Calculated properties

[RPBE] sphalerite-type CdSe(110) surface, 17.2 Å thin film: electron affinity χ = 4.39 eV; vs measured: CdSe (wurtzite, P63mc): electron affinity 4.95 eV (300 K)
[HSEsol] MgCdZn2O4(010) surface (space group Amm2, No. 38), 8.0 Å thin film: electron affinity χ = 5.05 eV
[PBEsol] K2PtC2 (space group P-3m1), (11-20) surface, 10.2 Å film: electron affinity χ = 1.78 eV
[rSCAN] Bi3SbTe6, neutral tellurium monovacancy (site 5 of 6) in a sheet, calculated in a cell of 20 atoms (remark: doubtful): electron affinity χ = 4.45 eV
[rev-vdW-DF2] WS2 (space group P63/mmc, No. 194), freestanding sheet, 1L nanosheet: electron affinity χ = 3.94 eV; vs measured: WS2 (R3m): electron affinity 3.62 eV (film, 1 layer, inverse photoemission with UPS)
[rSCAN] zinc-blende SiGe(110) surface (space group F-43m, No. 216), H-terminated 3.9 Å slab: electron affinity χ = 2.77 eV
[r²SCAN] Ge2N2O, (110) surface slab, approx. thickness 9 Å, Sb instead of the outermost N: electron affinity χ = 4.52 eV
[PBE] AgHF2(10-10) surface (space group R-3m, No. 166), 8.9 Å thin film: electron affinity χ = 5.41 eV
[PBE] InAlN2(11-20) surface (space group P3m1, No. 156), 8.3 Å thin film: electron affinity χ = 4.32 eV
[HSE06@PBE] β-NaFeO2-type MgSiN2(010) surface, 12.9 Å thin film: electron affinity χ = 2.05 eV
[PBEsol] GaAl4As3Sb2(11-20) surface (space group R3m, No. 160), 8.3 Å thin film: electron affinity χ = 4.27 eV
[HSE06@PBE] Al3As2Sb(100) surface (space group Imm2, No. 44), 8.3 Å thin film: electron affinity χ = 3.89 eV
[r²SCAN] ScTaO4(010) surface (space group P-1, No. 2), 5.1 Å thin film: electron affinity χ = 0.92 eV
[RPBE+D3] akimotoite (MgSiO3) (space group R-3), (0001) surface, 9.1 Å film: electron affinity χ = 1.04 eV
[HSE06@PBE] AlSb(110) surface, 11.0 Å thin film: electron affinity χ = 4.00 eV; vs measured: electron affinity 3.65 eV (single crystal, (110) face, photoelectric threshold minus gap)
[PBEsol] Si3Ge2Sn (space group P3m1), (11-20) surface, 4.0 Å film, hydrogen-capped: electron affinity χ = 3.02 eV
[PBEsol] BaZnF4 (space group Cmc21), (010) surface, 21.8 Å film: electron affinity χ = 2.63 eV
[PBE+D3(BJ)] BiSbTeSe2, freestanding sheet (remark: doubtful): electron affinity χ = 5.26 eV
[rev-vdW-DF2] PbSb2Te4 (space group R-3m, No. 166), freestanding sheet, 2 monolayers: electron affinity χ = 4.58 eV
[PBEsol] CuPt-ordered GaAlAs2(11-20) surface, 4.0 Å thin film: electron affinity χ = 3.78 eV
[PBEsol+D3(BJ)] PAsO4 (space group Pnma, No. 62), freestanding sheet, 1L nanosheet: electron affinity χ = 3.85 eV
[PBEsol] InAlO3 (space group R3c), (11-20) surface, 7.7 Å film: electron affinity χ = 4.85 eV
[HSEsol] rutile TiO2(001) surface, 4.4 Å thin film: electron affinity χ = 3.52 eV; vs measured: TiO2 (rutile, P42/mnm): electron affinity 3.9 eV (approximate)
[revPBE] Sc3In2AlN6 (space group C2/m), (100) surface, 9.5 Å film: electron affinity χ = 3.11 eV
[LDA] BP (space group P-6m2, No. 187), freestanding sheet, 2 monolayers (remark: doubtful): electron affinity χ = 4.69 eV
[LDA] Ge3N4, (0001) film, about 8 Å thick, with As for the outermost N: electron affinity χ = 4.92 eV
[HSE06+D3(BJ)] zinc-blende SnC (space group F-43m), (110) surface, 7.1 Å film, hydrogen-capped: electron affinity χ = 2.12 eV
[HSE03] BN (space group P-6m2, No. 187), freestanding sheet, 2 monolayers (remark: doubtful): electron affinity χ = 0.98 eV; vs measured: BN (cubic, F-43m): electron affinity -0.3 eV
[LDA] CsNC(010) surface (space group Amm2, No. 38), 11.5 Å thin film: electron affinity χ = 1.70 eV
[PBE+D3(BJ)] Sn3MgO4 (space group Amm2, No. 38), freestanding sheet, 1L nanosheet (remark: doubtful): electron affinity χ = 2.06 eV
[LDA] Na4OBr2(001) surface (space group I4/mmm, No. 139), 21.8 Å thin film: electron affinity χ = 2.37 eV
[PBE+D3(BJ)] Sn2GeSe6 (space group C2/m), sheet, 1 layer: electron affinity χ = 5.41 eV